crystal	space group	case	functional	computed direct band gap [eV]	experiment
α-MoO3	Pnma	-	SCAN	3.23	MoO3 (orthorhombic alpha-MoO3, Pnma): smallest direct gap 3.2 eV (nanostructure, diffuse reflectance spectroscopy)
tetragonal AuCsBr3 perovskite	I4/mmm	-	r2SCAN+D4	0.60	band gap 1.6 eV
gamma-Sn3N4	-	on the r2SCAN structure	QSGW with the vertex	1.92	band gap 1.6 eV (powder, soft X-ray absorption and emission spectroscopy)
cubic LiH	Fm-3m	-	B3LYP	4.75	-
IrSb3	Im-3	on the r2SCAN structure	HSE	0.68	-
galenobismutite (Bi2PbS4)	-	-	vdW-DF3-opt2	1.10	-
defect chalcopyrite Ga2HgS4	I-4	on the r2SCAN structure	r2SCAN0	3.56	smallest direct gap 2.84 eV (thiogallate, 300 K, optical)
TlSe-type TlS	-	on the r2SCAN+rVV10 structure	G0W0@r2SCAN	1.86	TlS (TlS II, α-NaFeO2 type, R-3m): optical gap 1.0 eV (298 K, metastable high-pressure phase, measured at ambient pressure; approximate, ±0.1 eV, optical absorption)